{"compound": "Mg3TeSe2", "space_group": "Cc", "system": "point defect Cr(Mg)", "method": "the study of a defect in HSE06 (with r²SCAN+rVV10's lattice and size correction)", "defect's donor level by HSE06, below the conduction-band bottom [eV]": 2.51, "defect's acceptor level by HSE06, above the valence-band top [eV]": 2.38, "defect's deepest level by HSE06, from the nearer band edge [eV]": 0.86}
{"compound": "CdV2O4", "space_group": "Fd-3m", "system": "(311) surface plane", "method": "r²SCAN", "surface energy [J/m²]": 1.32}
{"compound": "Ti3Sn2O10", "space_group": "P-421m", "system": "(110) surface plane, on: cation", "method": "r²SCAN", "remark": "with the H2O split", "adsorption energy of H2O on a metal or metalloid ion [eV]": -2.13, "adsorption energy of H2O on a metal or metalloid ion less that of NH3 [eV]": -0.23}
{"compound": "BaAs2", "space_group": "P21/m", "method": "r²SCAN+rVV10", "volume [Å³ per atom]": 28.8, "expt.": "BaAs2 (Pc): volume 28.99 Å³/atom (diffraction)"}
{"compound": "Be8Ge8BiAs3P12", "space_group": "C2", "method": "r²SCANh", "calculated band gap with spin-orbit coupling [eV]": 1.08, "density [g/cm³]": 4.13, "energy above competing phases [meV/atom]": 41}
{"compound": "NbTe3", "space_group": "Cmcm", "method": "rev-vdW-DF2", "formation energy [eV per atom]": -0.37}
{"compound": "cubic SrF2", "space_group": "Fm-3m", "system": "spin-restricted", "method": "r²SCAN", "bulk modulus [GPa]": 74, "expt.": "SrF2 (Fm-3m): bulk modulus 69.9 GPa (300 K, from single-crystal elastic constants)"}
{"compound": "chalcopyrite BeGeN2", "system": "(112) surface plane", "method": "r²SCAN", "remark": "may be polar", "surface energy [J/m²]": 3.16}
{"compound": "CuMg2GaTe4", "space_group": "I-42m", "method": "HSE06+D3", "formation energy [eV per atom]": -0.62}
{"compound": "CuSbF6", "space_group": "Fm-3m", "method": "r²SCAN", "bulk modulus [GPa]": 61}
{"compound": "rock salt YS", "space_group": "Fm-3m", "method": "r²SCAN", "shear modulus [GPa]": 49, "Young's modulus [GPa]": 126, "expt.": "shear modulus 48.88 GPa (NaCl type, polycrystal), Young's modulus 125.5 GPa (single crystal, isotropic average of ultrasonic single-crystal elastic constants)"}
{"compound": "Ti6N", "space_group": "P-31m", "method": "r²SCAN", "elongation of the equilibrium shape": 1.21, "flatness of the equilibrium shape": 1, "share of the equilibrium shape on its main form of face [%]": 38, "mean surface energy of the equilibrium shape [J/m²]": 2.16, "formation energy of a 5 nm particle [eV per atom]": -0.341, "sphericity of the equilibrium shape": 0.95}